- As2 Fe1 Li1 O7 (C2, monoclinic): hybrid DFT (HSE06) computed width of the largest electronic gap close to EF 3.650 eV, computed HOMO-LUMO gap 3.650 eV, maximum spin magnetic moment on a single atom 4.262 Bohr magnetons; vs expt.: ordered moment 4.28 μB (for Fe, incommensurate spiral structure, neutron powder diffraction)
- As1 S2, V(S)⁰ defect (next to 1 S) in a sheet, 30-atom cell: hybrid DFT (HSE06) computed width of the largest electronic gap close to EF 2.446 eV, computed HOMO-LUMO gap 2.446 eV
- Cl1 H1 S1 Zr1 (R3m, rhombohedral): HSE06+D3(BJ) computed width of the largest electronic gap close to EF 3.015 eV, computed HOMO-LUMO gap 3.015 eV
- Al1 Cu2 Ga1 S2 Se2 (C2, monoclinic), Cl(S) defect, 25% Cl: DFT-PBEsol (remark: doubtful: the moment doesn't fit the electron count, so bands are partly filled on this k-mesh) computed width of the largest electronic gap close to EF 0.294 eV, computed HOMO-LUMO gap 0.000 eV
- Ge2 S1 Sb4 Te7 (Pm, monoclinic), Ge(Te)⁰ defect (site 6 of 7), 28-atom cell: MGGAC computed width of the largest electronic gap close to EF 0.418 eV, computed HOMO-LUMO gap 0.000 eV
- Li1 Se2 V1 (R3m, rhombohedral): r2SCAN+rVV10 computed width of the largest electronic gap close to EF 0.465 eV, computed HOMO-LUMO gap 0.465 eV
- Au2ZnAt4 (P-42m), In substituting for Zn, 1 in 4: hybrid DFT (HSE06) computed width of the largest electronic gap close to EF 0.732 eV, computed HOMO-LUMO gap 0.000 eV
- Ga1 In7 S3 Se5, Sn(In) defect (site 1 of 7) in a sheet, 1 in 14: DFT-PBEsol computed width of the largest electronic gap close to EF 1.266 eV, computed HOMO-LUMO gap 0.000 eV
- Cs1 F5 K2 Pd1 (P4/mbm, tetragonal), K(Cs)⁰ defect, 36-atom cell: r2SCANh computed width of the largest electronic gap close to EF 4.029 eV, computed HOMO-LUMO gap 4.029 eV
- MgB7 (Imma), Ga substituting for B (site 5 of 5), 1 in 56: GW (G0W0 from r2SCAN) computed width of the largest electronic gap close to EF 1.860 eV, computed HOMO-LUMO gap 1.860 eV; vs expt.: undoped MgB7 (Imma): band gap 1.9 eV (single crystal, UV-vis spectroscopy)
- C4 Ge1 Si4 Sn1 (I-4, tetragonal), V(Si)⁰ defect, 40-atom cell: hybrid DFT (HSE06) computed width of the largest electronic gap close to EF 1.175 eV, computed HOMO-LUMO gap 1.175 eV
- Ag2 Se3 Sn1 (Fdd2, orthorhombic): optB86b-vdW computed width of the largest electronic gap close to EF 0.436 eV; vs expt.: Ag2 Se3 Sn1 (phase not stated): band gap 0.81 eV (293 K, photoelectric measurements)
- Ga2Te5 (I4/m): SCAN computed width of the largest electronic gap close to EF 1.190 eV, computed HOMO-LUMO gap 1.190 eV; vs expt.: Ga2Te5 (I4/m): smallest direct gap 1.36 eV (film, optical absorption corrected for scattering)
- α-GeSe (Pnma), Si substituting for Ge, 1 in 16: hybrid DFT (HSE06) computed width of the largest electronic gap close to EF 1.325 eV, computed HOMO-LUMO gap 1.325 eV; vs expt.: undoped GeSe (Pnma): band gap 1.0 eV (single crystal, optical absorption)
- InGaAl2Sb4 (I-4), Tl substituting for In, 1 in 5: hybrid DFT (HSE06) computed width of the largest electronic gap close to EF 1.255 eV, computed HOMO-LUMO gap 1.255 eV
- Cd1 Cl6 Sn1 (R-3, rhombohedral): DD-r2SCANH computed width of the largest electronic gap close to EF 4.316 eV, computed HOMO-LUMO gap 4.316 eV
- Ge1 Li1 Lu1 Ni1 (F-43m, cubic), Na(Li) defect, 1 in 8: DFT-PBEsol (remark: doubtful) computed width of the largest electronic gap close to EF 0.575 eV
- K2 Na2 S1 Se1 (P4mm, tetragonal): hybrid DFT (HSE06) computed width of the largest electronic gap close to EF 3.184 eV, computed HOMO-LUMO gap 3.184 eV
- Al1 Ga1 Mg1 Se2 Te2 (P1, triclinic), S(Se) defect (site 2 of 2), 25% S: GW (G0W0 from PBE) computed width of the largest electronic gap close to EF 2.794 eV, computed HOMO-LUMO gap 2.794 eV
- Cd2 O5 U1 (C2/c, monoclinic), U(i)⁰ defect, 32-atom cell: r2SCANh (remark: doubtful) computed width of the largest electronic gap close to EF 1.053 eV
- SrSiO3 (Pm-3m), Re substituting for Si, 1 in 8: hybrid DFT (HSE06) computed width of the largest electronic gap close to EF 3.156 eV, computed HOMO-LUMO gap 3.156 eV, net spin magnetisation per cell 3 Bohr magnetons, maximum spin magnetic moment on a single atom 2.416 Bohr magnetons
- KAgCdSe2 (P-1), Bi substituting for Se, 1 in 12: SOGGA11 computed width of the largest electronic gap close to EF 1.566 eV, computed HOMO-LUMO gap 0.078 eV
- scheelite-type ScVO4, Cu(V) defect, 1 in 10: r2SCANh (remark: doubtful) computed width of the largest electronic gap close to EF 0.948 eV; vs expt.: undoped ScVO4 (I41/amd): optical gap 3.49 eV (77 K, lowest band of the luminescence excitation spectrum)
- Al3 In1 N4 (Amm2, orthorhombic), Al(In)⁰ defect, 32-atom cell: hybrid DFT (HSE06) computed width of the largest electronic gap close to EF 3.520 eV, computed HOMO-LUMO gap 3.520 eV